When MnZnGe (space group P4/nmm, no. 129) is calculated with DFT (r2SCAN) (remark: not the ground state), the magnetization M is 1.08 μ_B/atom.
We ran DFT (r2SCAN) on Sr2RuCdO6 (space group C2/m) and found that its lattice parameter a is 9.846 Å, its b-axis lattice constant is 5.693 Å, its c is 5.828 Å, its mass density is 5.992 g/cc, its average nearest-neighbor distance is 2.062 Å and its ∠(a, c) of the conventional cell is 124.7 °.
We ran PET-OMAD-S (machine-learned potential) on Y2TaNbSe8 (space group C2) and found that its VRH shear modulus G is 27.00 GPa, its Young's modulus E in the Hill approximation is 71.12 GPa, its Poisson's ratio ν_H in the Hill approximation is 0.317, its aggregate compressional wave velocity V_P is 4.005 km s⁻¹, its shear sound speed (polycrystalline) is 2.072 km s⁻¹ and its Debye temperature (elastic) is 239.9 K.
We ran DFT (r2SCAN) on NiMnCr4Se8 (space group F-43m, no. 216) (remark: doubtful: the run may have ended in a false, metastable or unconverged electronic or spin state) and found that its density of states within about 0.4 eV of the Fermi energy is 0.279 states/eV per atom and its spin polarization near E_F is 96.53 %.
When RuPtAgAl3 (space group Amm2) is calculated with hybrid DFT (HSE06), the density of states within about 0.2 eV of the Fermi energy is 0.387 states/eV per atom.
When Rb2NaInI4 (space group P2/m, no. 10) is calculated with vdW-DF2, the electron band mass is 0.56 m_e.
We ran r2SCAN+D3(BJ) on chlorine (space group R-3m, no. 166) (remark: doubtful: two programs disagree under rVV10) and found that its theoretical band gap is 1.81 eV.
We ran AM05 on Al4Se3S3 (space group P1, no. 1) and found that its electron band mass is 0.26 m_e.
When Sr2ThCu2S5 (space group C2/m, no. 12) is calculated with r2SCAN+D4, the reciprocal of the direction-averaged inverse hole effective mass is 0.746 m_e.
When ScAl4N5 (space group I-4m2, no. 119) ([100] axis strained by -2.25%, remaining dimensions unchanged) is calculated with r2SCANh, the theoretical band gap is 3.70 eV. When Al0.8Sc0.2N (alloy, P63mc) is measured, the band gap is 5.0 eV (film, absorption edge from spectroscopic ellipsometry).
We ran rMS-RPBEl on CoAuSn4 (space group P4/mmm, no. 123) and found that its volume is 22.1 Å^3/atom.
When Cu3N (space group Pm-3m) (+2.4% biaxial strain in the (110) plane) is calculated with MS-B86bl, the E_strained − E_unstrained is 4.025 meV/atom and the average in-plane stress (tensile positive) is 2.799 GPa.
We ran PBEsol+SOC on Y3PSe2 (space group P-3m1, no. 164) and found that its theoretical band gap is 0.00 eV.
We ran DFT (r2SCAN) on Ba3HfZrTiO9 (space group P3m1) (+2% biaxial strain in the (0001) plane) and found that its E_strained − E_unstrained is 11.74 meV/atom and its average in-plane stress (tensile positive) is 6.546 GPa.
We ran r2SCAN+D3(BJ) on 2H-tin disulfide (+1.6% strain applied along the [11-20] axis) and found that its lattice parameter a is 3.662 Å, its c is 5.916 Å, its mass density is 4.375 g/cc, its average nearest-neighbor distance is 2.559 Å, its minimum first-shell coordination distance d_min of Sn is 2.559 Å and its first-shell Sn bond distance (max.) is 2.583 Å. In experiments on unstrained SnS2 (CdI2 type, P-3m1), a = 3.646, c = 5.88 Å. In experiments on unstrained SnS2 (P-3m1), the density is 4.5 g/cm³ (288 to 298 K).
We ran DFT (PBEsol) on Hf2CS (space group R3m, no. 160) (remark: doubtful) and found that its ρ_ph(300 K) in the ab plane is 26.93 μΩ·cm, its 300 K lattice-scattering resistivity along c is 52.20 μΩ·cm, its electron-phonon interaction constant lambda is 0.102 and its electron MFP at 300 K is 25.88 nm.
When Rb3OBr (space group Pm-3m, no. 221) is calculated with GLLB-SC, the electron band mass is 0.45 m_e.
We ran DD-RSH-CAM on LaSnSbS6 (space group P312, no. 149) and found that its theoretical band gap is 1.87 eV.
When Zr2TiPdSi4 (space group Pm) is calculated with DFT (PBEsol), the B_0 is 149 GPa.
When MgZn3Si4As8 (space group P1, no. 1) is calculated with DFT (PBEsol), the theoretical band gap is 0.99 eV.
When Ba2ZnO2Cl2 (space group C2/m, no. 12) is calculated with DFT (PBEsol), the electron band mass is 0.44 m_e.
We ran DFT (PBEsol) on K2ScSbTe3S (space group Pm, no. 6) ([001] axis strained by +2.4%, remaining dimensions unchanged) (remark: without LO-TO splitting) and found that its highest optical phonon frequency at Γ is 242 cm⁻¹.
We ran DFT (r2SCAN) on NaAuF6 (space group R-3, no. 148) (remark: without LO-TO splitting) and found that its highest optical phonon frequency at Γ is 625 cm⁻¹.
When Mo2SSe2Te (space group R3m, no. 160) is calculated with HSE06+D3(BJ), the theoretical min. direct gap is 1.029 eV.
When Mg2Zn2S3Te (space group Cmmm, no. 65) (at the lattice parameters of Mg2Cd2S3Te) is calculated with hybrid DFT (HSE06), the density of states within about 0.2 eV of the Fermi energy is 0.097 states/eV per atom.
We ran DFT (LDA) on Cu5Ge (space group R32, no. 155) (remark: without LO-TO splitting) and found that its highest optical phonon frequency at Γ is 285 cm⁻¹.
We ran r2SCAN+rVV10 on BaSrPtO3 (space group C2/m) and found that its volume is 16.2 Å^3/atom.
When LaH2Br (space group R-3m, no. 166) (under an applied pressure of 6 GPa) is calculated with DFT (LDA), the lowest ω_opt(Γ) (< 0 if imaginary) is 51.30 cm⁻¹.
When CsKCdO2 (space group C2/m, no. 12) is calculated with MACE-MPA-0 (machine-learned potential), the formation energy from the elements is -1.19 eV per atom.
When MgZnO2 (space group R3m, no. 160) (-4.5% strain applied along the [11-20] axis) is calculated with hybrid DFT (HSE06), the theoretical min. direct gap is 3.297 eV. In experiments on MgZnO2 (alloy, P63mc), the band gap is 4.5 eV (film).
We ran PET-OMat-S (machine-learned potential) on HfAuCu4 (space group F-43m) (at 8 GPa) and found that its volume is 13.2 Å^3/atom.
We ran PET-OMAD-S (machine-learned potential) on Si4GeSn3 (space group R3m, no. 160) (ε_biax = -1% in the (0001) plane) and found that its lowest ω_opt(Γ) (< 0 if imaginary) is 19.90 cm⁻¹.